DFT results

crystal	space group	case	theory	remark	result	expt.
rhombohedral ZnCu2IrSc4	R-3m, rhombohedral	-	PET-OMAD-S (machine-learned potential)	-	V/N 16.8 Å³/atom	-
cubic PbFeBa2O6	Fm-3m, cubic	at 12 GPa	DFT-r2SCAN	not the ground state	length of lattice vector a 8.020 Å; D_calc 8.158 g/cm3; avg. NN distance r_NN 2.104 Å; min. Pb–1NN distance 2.118 Å; longest Pb–X distance (X = first-shell neighbor) 2.118 Å; (V − V_0)/V_0 -6.949 %	-
trigonal Nb3CrC2N2	P3m1, trigonal	-	DFT-r2SCAN	-	V/N 10.4 Å³/atom	-
tetragonal MgCu2Sr2O2Se2	I4/mmm, tetragonal	-	DFT-PBEsol	-	V/N 16.4 Å³/atom	-
rhombohedral Al5In2As6P	R3m, rhombohedral	-	MACE-MPA-0 (machine-learned potential)	without LO-TO splitting	highest optical phonon frequency at Γ 413 cm^-1	-
α-molybdic anhydride	Pnma, orthorhombic	(100) plane strained biaxially by +0.8%	DFT-HSE06	-	calculated band gap E_g 3.34 eV	unstrained MoO3 (Pnma): band gap = 2.9 eV (direct)
tetragonal Ag3ZnCu2La6	I4mm, tetragonal	-	SevenNet-l3i5 (machine-learned potential)	-	bulk elastic modulus 50 GPa	-
orthorhombic lithium metatantalate	Pnma, orthorhombic	at 6 GPa	PET-OMat-S (machine-learned potential)	-	V/N 9.6 Å³/atom	LiTaO3 (R3c) at ambient pressure: volume = 10.57 Å³/atom (293 K, diffraction)
tetragonal CuPN2	I-42d, tetragonal	(001) plane strained biaxially by +2.4%	MS0	-	median photon energy hν for optical transitions 8.195 eV; strain energy per atom 7.487 meV atom⁻¹; mean in-plane stress σ_∥ (positive = tensile) 6.447 GPa	-
Au2Sn2Te3	P21/c	on the lattice of Ag2Sn2Te3	DFT-PBEsol	-	avg. NN distance r_NN 2.763 Å; ⟨d⟩ from the Au site to its 7 NNs 3.140 Å	-
MgHg2Be2Te5	I-4m2	-	DFT-PBEsol	-	elastic constant C13 38.97 GPa; elastic constant C33 68.31 GPa; elastic constant C44 21.08 GPa; ν (Hill average) 0.329; polycrystalline longitudinal elastic wave velocity v_l 3.389 km s⁻¹; shear sound speed (polycrystalline) 1.712 km s⁻¹	-
trigonal Ni2Pt7	P-31m, trigonal	spin-polarized, FM	DFT-r2SCAN	-	magnetization M 0.46 μ_B/atom	-